Q: What does DFT (PBEsol) give for Na5LiSe6 (P-62m) (under 1.5 GPa)?
A: The a-axis length is 7.698 Å, the lattice parameter c is 5.397 Å, the ρ_calc is 3.571 g/cc, the mean nearest-neighbor separation is 2.682 Å, the shortest Se–neighbor distance in the first coordination shell is 2.469 Å and the maximum distance from Se to its first-shell neighbors is 2.994 Å.

Task: estimate the DFT (PBE) result for Mn2NiZnAl4 (Pmmm).
Answer: a-axis length 2.808 Å, unit cell dimension b 5.613 Å, lattice parameter c 6.777 Å, ρ_calc 5.315 g/cc and mean nearest-neighbor separation 2.588 Å

Q: What does PBE+D3(BJ) give for Sb4S3Se3 (Pmc21) (+2.4% uniaxial strain along [001])?
A: The a-axis length is 3.903 Å, the unit cell dimension b is 11.06 Å, the lattice parameter c is 11.60 Å, the ρ_calc is 5.440 g/cc, the mean nearest-neighbor separation is 2.623 Å and the shortest S–neighbor distance in the first coordination shell is 2.582 Å.

Q: What does DFT (PBEsol) give for ordered Sc0.5Ga0.5N (P3m1)?
A: The a-axis length is 3.359 Å, the lattice parameter c is 5.235 Å, the ρ_calc is 4.633 g/cc, the mean nearest-neighbor separation is 1.984 Å, the shortest Ga–neighbor distance in the first coordination shell is 1.943 Å and the maximum distance from Ga to its first-shell neighbors is 2.013 Å.

Task: estimate the DFT (PBEsol) result for Ge2SiN4 (Imma) (started as Imma (form 1)).
Answer: a-axis length 5.705 Å, unit cell dimension b 5.731 Å, lattice parameter c 8.092 Å, ρ_calc 5.759 g/cc, mean nearest-neighbor separation 1.902 Å and d_min(Si–any atom) 1.894 Å

As measured, Ba2VO4 (P21/c) has a = 6.019 Å (powder, Guinier XRD, on the paper's own axes).
Q: What does PBE+U give for Ba2VO4 (P2_1/c)?
A: The a-axis length is 6.238 Å, the unit cell dimension b is 7.752 Å, the lattice parameter c is 11.73 Å and the lattice angle β of the conventional cell is 117.4 °.

When unstrained NiS (NiAs type, P63/mmc) is measured, the density is 5.5 g/cm³. When unstrained NiS (β, B8, P63/mmc) is measured, a = 3.42, c = 5.3 Å.
Task: estimate the DFT (PBE) result for alpha-nickel sulphide (-1.5% uniaxial strain parallel to [1-100]).
Answer: a-axis length 3.420 Å, lattice parameter c 5.203 Å, ρ_calc 5.647 g/cc, mean nearest-neighbor separation 2.354 Å, shortest Ni–neighbor distance in the first coordination shell 2.354 Å and maximum distance from Ni to its first-shell neighbors 2.602 Å

Q: What does DFT (PBEsol) give for a two-dimensional crystal of ordered W0.5Mo0.5S2 (uniaxially strained in-plane by -0.75%, normal to a shortest lattice vector)?
A: The a-axis length is 3.149 Å, the unit cell dimension b is 5.405 Å, the mean nearest-neighbor separation is 2.389 Å, the geometric thickness (center to center of the outermost atoms) is 3.133 Å, the shortest W–neighbor distance in the first coordination shell is 2.386 Å and the maximum distance from W to its first-shell neighbors is 2.397 Å.

Q: What does DFT (PBE) give for HfZr2N3 (P-3m1) (+2.25% uniaxial strain along [0001])?
A: The a-axis length is 3.212 Å, the lattice parameter c is 8.120 Å, the ρ_calc is 9.221 g/cc, the mean nearest-neighbor separation is 2.277 Å, the shortest Zr–neighbor distance in the first coordination shell is 2.294 Å and the maximum distance from Zr to its first-shell neighbors is 2.334 Å.

Task: estimate the DFT (PBEsol) result for FeCo2 (P-3m1).
Answer: a-axis length 2.464 Å, lattice parameter c 6.073 Å, ρ_calc 9.037 g/cc and mean nearest-neighbor separation 2.444 Å

Q: What does DFT-LDA give for tricesium arsenide (Fm-3m) (under 2 GPa)?
A: The a-axis length is 8.248 Å, the ρ_calc is 5.607 g/cc and the mean nearest-neighbor separation is 3.572 Å.

Q: What does DFT (PBEsol) give for hafnium germanate (P-42_1m) (under biaxial strain of +1.2% in the (001) plane)?
A: The a-axis length is 4.670 Å, the lattice parameter c is 6.084 Å, the ρ_calc is 7.889 g/cc, the mean nearest-neighbor separation is 1.936 Å, the shortest Hf–neighbor distance in the first coordination shell is 2.052 Å and the maximum distance from Hf to its first-shell neighbors is 2.088 Å.

Task: estimate the DFT (PBEsol) result for PtNi3GeSi (P3m1).
Answer: a-axis length 3.936 Å, lattice parameter c 11.18 Å, ρ_calc 10.45 g/cc and mean nearest-neighbor separation 2.358 Å

Q: What does DFT (PBEsol) give for Hg6SeS2Te3 (P31m)?
A: The a-axis length is 7.630 Å, the lattice parameter c is 7.237 Å, the ρ_calc is 7.871 g/cc and the mean nearest-neighbor separation is 2.631 Å.

Task: estimate the DFT (PBE) result for PrTiO3 (R-3c) (under biaxial strain of +1% in the (0001) plane).
Answer: a-axis length 5.639 Å, lattice parameter c 13.44 Å, ρ_calc 6.373 g/cc, mean nearest-neighbor separation 2.101 Å, shortest Ti–neighbor distance in the first coordination shell 2.003 Å and maximum distance from Ti to its first-shell neighbors 2.003 Å

Q: What does DFT (PBE) give for AlBP2 (P-4m2)?
A: The a-axis length is 3.499 Å, the lattice parameter c is 5.238 Å, the ρ_calc is 2.583 g/cc and the mean nearest-neighbor separation is 2.126 Å.